InAlGa2N3P (Pm), -3% biaxial strain in the (001) plane, other dimensions held by r2SCAN+rVV10 (remark: doubtful: the gap is so narrow that the bands may be crossed or inverted) -> theoretical VBM–CBM gap 0.1 eV
Pb2SnSeTe2 (Cm, no. 8) by PBEsol -> theoretical VBM–CBM gap 0.2 eV
MgAl2SiO6 (P-3m1, no. 164), (0001)-plane biaxial strain: -1.5% by GW (G₀W₀@PBEsol) -> theoretical VBM–CBM gap 4.6 eV
c-BAs, (001)-plane biaxial strain: -2.4% by HSE06@PBE -> theoretical VBM–CBM gap 1.5 eV [experiment: unstrained BAs (zincblende, F-43m): band gap 1.82 eV]
Ni4B3 (C2/c), +2% biaxial strain in the (001) plane, other dimensions held by PBEsol -> theoretical VBM–CBM gap 0.0 eV
Sn2GeSiO8 (C2/m, no. 12) by vdW-DF-C09 -> theoretical VBM–CBM gap 0.9 eV
Mg2YTaO6 (P4/mmm, no. 123) by r²SCAN -> theoretical VBM–CBM gap 1.1 eV
HfZrO4 (P-4m2) by r²SCAN -> theoretical VBM–CBM gap 4.8 eV
LiAsI4 (C2/m, no. 12) by HSE06@PBE -> theoretical VBM–CBM gap 2.2 eV
Ag5In3Bi4 (Pmm2) by PBE (remark: doubtful: it relaxed to a cell whose proportions differ from the given one's by over 8%) -> theoretical VBM–CBM gap 0.0 eV
In3GaTe2Se2 (C2, no. 5), (010)-plane biaxial strain: +2.25% by LDA -> theoretical VBM–CBM gap 0.0 eV
LiAgCl2 (R-3m) by PBEsol -> theoretical VBM–CBM gap 2.4 eV
GeSi2O6 (C222), -0.8% uniaxial strain along [001] by HSE06@PBE -> theoretical VBM–CBM gap 6.4 eV
MgCd2Te3 (Cmc2_1, no. 36) by HSEsol -> theoretical VBM–CBM gap 1.9 eV
cinnabar-type HgSe, (10-10)-plane biaxial strain: +4.5% by HSE06@PBE -> theoretical VBM–CBM gap 1.2 eV [experiment: unstrained HgSe (F-43m): band gap 0.0 eV (zero-gap material)]
wurtzite InN (P63mc), +2.4% uniaxial strain along [0001] by WC -> theoretical VBM–CBM gap 0.0 eV [experiment: unstrained InN (P63mc): band gap 0.7 eV (photoluminescence)]